Task: estimate the r²SCAN+rVV10 result for RhCuAl2 (space group P4/mmm, No. 123) (remark: doubtful: it includes the strain energy of another functional's geometry).
Answer: formation energy per atom -0.69 eV/atom

Q: What does PBE give for NaCl-type scandium monosulfide?
A: The electronic DOS in a window of about ±0.2 eV centered on the Fermi energy is 0.543 states/eV per atom and the average electron speed at the Fermi level is 7.135 10⁵ m/s.

Task: estimate the r2SCAN result for C15 CaAl2 (space group Fd-3m, No. 227).
Answer: electronic DOS in a window of about ±0.2 eV centered on the Fermi energy 0.419 states/eV per atom, G_Hill 46.79 GPa, Young's modulus (Voigt–Reuss–Hill average) 111.6 GPa, C11 122.1 GPa, C12 29.58 GPa and C44 47.14 GPa
When CaAl2 (Fd-3m) is measured, the Young's modulus is 85.5 GPa (nanoindentation) and the C11 is 97 GPa.

Task: estimate the r2SCAN result for Li2GaAlO4 (space group C2/m, No. 12).
Answer: cell volume per atom 8.4 Å³/atom

Q: What does MACE-MPA-0+D3(BJ) (machine-learned potential) give for InScO3 (space group R3c)?
A: The G_Hill is 73.28 GPa, the Young's modulus (Voigt–Reuss–Hill average) is 192.2 GPa, the C11 is 283.5 GPa, the C12 is 141.7 GPa, the C13 is 110.9 GPa and the C33 is 242.9 GPa.

Task: estimate the SevenNet-0+D3(BJ) (machine-learned potential) result for AgLaO2 (space group R-3m, No. 166) (same cell size and shape as NaLaO2) (remark: without LO-TO splitting).
Answer: highest-frequency Γ mode without LO–TO splitting 413 cm-1

Q: What does PBEsol give for Pb2HfTiO6 (space group P4/mmm, No. 123) (remark: doubtful)?
A: The electron band mass is 0.73 m_e.

Task: estimate the HSE06 result for KScCd2F8 (space group Cm, No. 8).
Answer: calculated band gap 5.66 eV

Q: What does bond-order (force field) give for CdZnTe2 (space group P3m1) (remark: without LO-TO splitting)?
A: The highest-frequency Γ mode without LO–TO splitting is 225 cm-1.

Task: estimate the TPSS result for PdNiGeSi (space group Pmn21, No. 31) (biaxial ε∥ = +1.5%, (001) plane).
Answer: cell volume per atom 14.3 Å³/atom

Q: What does SevenNet-0 (machine-learned potential) give for TaMo3C4 (space group Pm-3m) (on the lattice of TaTi3C4)?
A: The speed of sound (longitudinal, polycrystalline) is 6.328 km/s, the polycrystalline shear wave velocity is 2.318 km/s and the Debye temperature from elastic constants is 358.2 K.

Q: What does PET-OMat-S (machine-learned potential) give for Ir2PtNiSi4 (space group Pm)?
A: The cell volume per atom is 14.3 Å³/atom.